According to PET-MAD-S 1.6 (machine-learned potential), gallium arsenide (GaAs) (P6_3/mmc, No. 194) has a mean atomic volume of 19.2 Å3/atom. Experimentally, GaAs (F-43m) has a volume of 22.59 Å³/atom (diffraction). According to DFT-r2SCAN, W2CuAl5 (P4/mmm, No. 123) (uniaxial strain ε = -0.8% along [100]) has a mean atomic volume of 14.4 Å3/atom. At the DFT-PBE level, SrNiPt (Imma, No. 74) shows a mean atomic volume of 18.8 Å3/atom. At the DFT-PBE level, Ge3Si5 (Amm2) shows an electron band mass of 0.34 m_0. According to optB86b-vdW, Co3O4 (Fd-3m) (remark: doubtful) has a calculated VBM–CBM gap of 0.00 eV. According to DFT-PBEsol, ordered Ga0.5Al0.5Sb (P3m1, No. 156) (uniaxial strain ε = -0.75% along [11-20]) has a strain energy of 0.453 meV/atom and a uniaxial stress (tension positive) of -0.630 GPa. At the DFT-r2SCAN level, MgNi4S6 (R-3, No. 148) shows a mean atomic volume of 14.6 Å3/atom. At the r²SCAN+rVV10 level, HfPtS4 (P2/m, No. 10) (ε_biax = -2.4% in the (100) plane) shows an electron band mass of 0.43 m_0. According to DFT-r2SCAN, ScInN2 (Cm) (remark: doubtful: it includes the strain energy of another functional's geometry) has a ΔHf of -1.02 eV/atom. According to DFT-PBEsol, 2H-barium manganite (P6_3/mmc, No. 194) (ε_biax = -1% in the (10-10) plane) (remark: not the ground state) has a net magnetization of 0.60 μB/atom. According to PET-OMat-S (machine-learned potential), V2Al (P4_2/mnm, No. 136) has a ΔHf of -0.16 eV/atom. At the SevenNet-0 (machine-learned potential) level, HfSi2O6 (C222, No. 21) shows a mean atomic volume of 17.3 Å3/atom.